Computed values

Crystal & Symmetry & Case & Method & Result & measured \\
\hline
wurtzite ZnO & P6$_3$mc, #186 & - & PET-MAD-S 1.6 (machine-learned potential) & mean κ$_{lat}$ (T = 300 K) 55.36 W/(m K); 300 K lattice thermal conductivity (LTC) transverse to the c axis 50.80 W/(m K); lattice thermal conductivity κ$_L$ along c at room temperature 64.47 W/(m K); isotropic average of the lattice thermal conductivity tensor at room temperature in the absence of isotopic disorder 62.18 W/(m K) & thermal conductivity = 54 W/(m K) (300 K, handbook value), thermal conductivity = 60 W/(m K) (wurtzite, in the basal plane), thermal conductivity = 54 W/(m K) (single crystal, along c, 300 K) \\
Al$_2$BP$_3$ & I$\bar{4}$m2, #119 & -0.5% uniaxial strain along [100] & PET-OMat-S (machine-learned potential) & mean κ$_{lat}$ (T = 300 K) 46.21 W/(m K); 300 K lattice thermal conductivity (LTC) transverse to the c axis 50.46 W/(m K); isotropic average of the lattice thermal conductivity tensor at room temperature in the absence of isotopic disorder 46.57 W/(m K) & - \\
wurtzite CdSe & - & at 2 GPa & PET-OMAD-S (machine-learned potential) & mean κ$_{lat}$ (T = 300 K) 5.300 W/(m K); 300 K lattice thermal conductivity (LTC) transverse to the c axis 4.968 W/(m K); lattice thermal conductivity κ$_L$ along c at room temperature 5.963 W/(m K); isotropic average of the lattice thermal conductivity tensor at room temperature in the absence of isotopic disorder 5.421 W/(m K) & CdSe (hexagonal, P63mc) at ambient pressure: thermal conductivity = 0.09 W/(cm K); CdSe (hexagonal, point group 6mm, P63mc) at ambient pressure: thermal conductivity = 6.2 W/(m K) (single crystal, in the basal plane, 293 K), thermal conductivity = 6.9 W/(m K) (single crystal, along c, 293 K) \\
CaSe & P6$_3$/mmc, #194 & - & PET-MAD-S 1.6 (machine-learned potential) & mean κ$_{lat}$ (T = 300 K) 12.43 W/(m K); 300 K lattice thermal conductivity (LTC) transverse to the c axis 8.805 W/(m K); lattice thermal conductivity κ$_L$ along c at room temperature 19.68 W/(m K); isotropic average of the lattice thermal conductivity tensor at room temperature in the absence of isotopic disorder 12.87 W/(m K) & - \\